First-principles data

Compound; Symmetry; Case; Theory; Remark; Result; lab value
PdRuAs; F-43m; -; DFT-HSE06; -; calculated band gap 0.00 eV; -
SnSi7; Pmm2; lattice parameters set to GeSi7 values; DFT-r2SCAN; -; calculated lowest direct bandgap 0.443 eV; -
Pt2PdFe; P4/mmm; uniaxial strain ε = -0.75% along [110]; DFT-PBEsol; -; lowest zone-center optical phonon frequency (negative if imaginary) 102.0 1/cm; -
AgPd2Hf; P4/mmm; -; PET-OMat-S (machine-learned potential); -; "second-order elastic constant C11 204.0 GPa; second-order elastic constant C12 97.77 GPa; second-order elastic constant C13 140.8 GPa; second-order elastic constant C33 166.5 GPa; second-order elastic constant C44 68.96 GPa"; -
Mg2GeO4; I-42m; -; MACE-MPA-0 (machine-learned potential); -; "second-order elastic constant C44 44.58 GPa; Poisson's ratio (Voigt–Reuss–Hill average) 0.333; longitudinal wave velocity of the polycrystalline aggregate 6.067 km s⁻¹; transverse acoustic velocity vT in polycrystalline form 3.038 km s⁻¹; Debye temperature from elastic constants 422.3 K"; Mg2GeO4 (olivine structure, Pnma): longitudinal speed of sound = 7.4 km/s (polycrystal, bulk density 3.97 g/cm3), transverse speed of sound = 4.4 km/s (polycrystal, bulk density 4.028 g/cm3)
Ti3WN4; Pmm2; -; MS2; doubtful: it includes the strain energy of another functional's geometry; ΔHf -1.33 eV/atom; -
Ti3FeAl4; P4/mmm; -; DFT-HSE06; without LO-TO splitting; maximum zone-center phonon frequency (no LO-TO splitting) 407 1/cm; -
ZnAgNi2; Fm-3m; under 16 GPa pressure; SCAN+rVV10; doubtful; mean Fermi speed 6.426 10⁵ m/s; -
B4P3Sb; P3m1; +1% uniaxial strain along [1-100]; HSE12s; -; "calculated lowest direct bandgap 1.772 eV; E_strained − E_unstrained 1.434 meV/atom; uniaxial stress (+ tensile, − compressive) 3.512 GPa"; -
In2KCsO2; Cm; -; DFT-HSE06; -; ΔHf -1.05 eV/atom; -
CdZn5S3Te3; P3m1; -; vdW-DF3-opt1; -; calculated band gap 0.00 eV; -
MnNi4; I4/m; -; MACE-MPA-0 (machine-learned potential); -; mean atomic volume 11.3 Å³ per atom; -
chalcopyrite MgSiAs2; -; under biaxial strain of -1% in the (110) plane; GLLB-SC; -; calculated lowest direct bandgap 2.134 eV; unstrained MgSiAs2 (I-42d): band gap = 1.83 eV
AlGa3NSb2As; Pm; -; PET-MAD-S 1.6 (machine-learned potential); -; bulk modulus K 69 GPa; -
AgBiF4; P4/mmm; -; DFT-PBEsol; -; "second-order elastic constant C33 104.0 GPa; second-order elastic constant C44 15.22 GPa; Poisson's ratio (Voigt–Reuss–Hill average) 0.362; longitudinal wave velocity of the polycrystalline aggregate 3.943 km s⁻¹; transverse acoustic velocity vT in polycrystalline form 1.832 km s⁻¹; Debye temperature from elastic constants 249.0 K"; -
LaPdGa2Si; Imm2; -; r²SCAN+SOC; -; electronic DOS in a window of about ±0.2 eV centered on the Fermi energy 0.243 states/eV per atom; -